- trigonal SnZnO₂ (tin zinc oxide) [P3m1, #156]: PBE0 calculated minimum vertical band gap 2.342 eV
- rhombohedral Ga₃AlO₆ (gallium aluminum oxide) [R3, #146], -1% biaxial strain parallel to (0001): HSE06@PBE calculated minimum vertical band gap 4.959 eV [experiment: Al0.5Ga1.5O3 (alloy, monoclinic beta, C2/m): band gap 5.15 eV (film, XPS energy loss onset)]
- SrCaSn2O6 [Fm-3m]: r2SCAN meta-GGA calculated minimum vertical band gap 2.316 eV
- monoclinic Sn₂Si₃Ge₅ [C2, #5]: HSE06 hybrid DFT calculated minimum vertical band gap 1.477 eV
- Na2Zn2CSe [P4mm], -1.2% uniaxial strain along [001]: HSE06@PBE calculated minimum vertical band gap 1.367 eV
- tetragonal SnS₂ (tin sulfide) [I4̄2d, #122]: HSE06 hybrid DFT calculated minimum vertical band gap 2.903 eV [experiment: SnS2 (CdI2 type (C6), P-3m1): smallest direct gap 2.88 eV (direct transition, optical absorption)]
- rhombohedral PbSiP₂ [R3m, #160]: HSE06@PBE calculated minimum vertical band gap 1.500 eV
- YAgSTe [Pmm2], -2% biaxial strain in the (001) plane: PBE0@PBE calculated minimum vertical band gap 1.912 eV
- monoclinic CdHgS₂ (cadmium mercury sulfide) [Cm, #8]: HSE06@PBE calculated minimum vertical band gap 1.178 eV
- trigonal KTlI₂ (potassium thallium iodide) [P3̄m1, #164]: r2SCAN meta-GGA calculated minimum vertical band gap 3.343 eV
- rhombohedral V-Mn-Co-Bi compound V₂MnCoBi₂ [R3m, #160]: r2SCAN meta-GGA calculated minimum vertical band gap 0.460 eV
- rhombohedral KNbO3 [R3m]: DFT-LDA calculated minimum vertical band gap 2.764 eV
- tetragonal NaAgCl₂ (sodium silver chloride) [P4/mmm, #123], +0.8% biaxial strain parallel to (110): WC calculated minimum vertical band gap 3.232 eV
- orthorhombic La₂YTaO₇ (lanthanum yttrium tantalum oxide) [Cmmm, #65], P = 5 GPa: SCAN calculated minimum vertical band gap 3.700 eV
- monoclinic CaZn₃O₄ (calcium zinc oxide) [Pm, #6]: HSEsol calculated minimum vertical band gap 2.794 eV
- wurtzite AlN [P6₃mc, #186], -1.5% uniaxial deformation along [112̄0]: HSE06 hybrid DFT calculated minimum vertical band gap 5.670 eV [experiment: unstrained AlN (2H, P63mc): band gap 6.2 eV (direct)]
- monoclinic Y₂ScInN₄ (yttrium scandium indium nitride) [Cm, #8], -0.75% uniaxial deformation along [100]: DFT-LDA calculated minimum vertical band gap 1.281 eV
- hexagonal K₂Zn₃N₂Te [P6/mmm, #191], P = 1 GPa: GGA-PBE calculated minimum vertical band gap 1.022 eV
- monoclinic PbGeO₂ [Cm, #8]: GLLB-SC calculated minimum vertical band gap 2.780 eV
- orthorhombic Pb₂BiTaO₆ (lead bismuth tantalum oxide) [Amm2, #38]: HSE06@PBE (remark: doubtful: the step to a band edge, which was taken from another method's bands, may not hold here) calculated minimum vertical band gap 2.800 eV
- Bi₂Se₃ (bismuth selenide), 2D slab: HSE06 hybrid DFT calculated minimum vertical band gap 1.794 eV
- orthorhombic GaBNP [Pmm2, #25]: HSE06 hybrid DFT calculated minimum vertical band gap 0.761 eV
- tetragonal LaTaO₄ (lanthanum tantalum oxide) [P4̄m2, #115]: GW (G0W0 from PBEsol) calculated minimum vertical band gap 3.837 eV
- trigonal InScN₂ (indium scandium nitride) [P3m1, #156], -1% biaxial strain parallel to (0001): GGA-PBE calculated minimum vertical band gap 1.501 eV
- WO3 [Pm-3m]: r2SCAN meta-GGA calculated minimum vertical band gap 2.026 eV [experiment: WO3 (P21/c): smallest direct gap 3.5 eV (direct optical gap, photoelectrochemical)]
- tetragonal KYHf₂O₆ (potassium yttrium hafnium oxide) [I4̄2m, #121]: HSE06@PBE calculated minimum vertical band gap 6.121 eV
- monoclinic GaAlO₃ (gallium aluminum oxide) [Cm, #8], -1.6% biaxial strain parallel to (100): PBE0@PBE calculated minimum vertical band gap 6.012 eV [experiment: GaAlO3 (alloy, R-3c): band gap 6.45 eV (film, XPS energy-loss onset)]
- tetragonal KRbH₂ (potassium rubidium hydride) [P4/mmm, #123]: HSE06 hybrid DFT calculated minimum vertical band gap 4.549 eV
- monoclinic Y₂SnSiO₇ [Cm, #8], in the unit cell of Y₂GeSiO₇: GGA-PBEsol calculated minimum vertical band gap 3.744 eV
- NaCl-type KBr, P = 3 GPa: rSCAN calculated minimum vertical band gap 5.278 eV [experiment: KBr (Fm-3m) at ambient pressure: band gap 7.6 eV]
- monoclinic Cs₂SnPbCl₃Br₃ [Pm, #6], P = 1.5 GPa: GGA-PBE calculated minimum vertical band gap 1.231 eV
- trigonal MgSiN₂ [P3m1, #156], P = 3 GPa: HSE06@PBE calculated minimum vertical band gap 2.992 eV [experiment: MgSiN2 (Pna21): smallest direct gap 6.35 eV (film, optical transmittance)]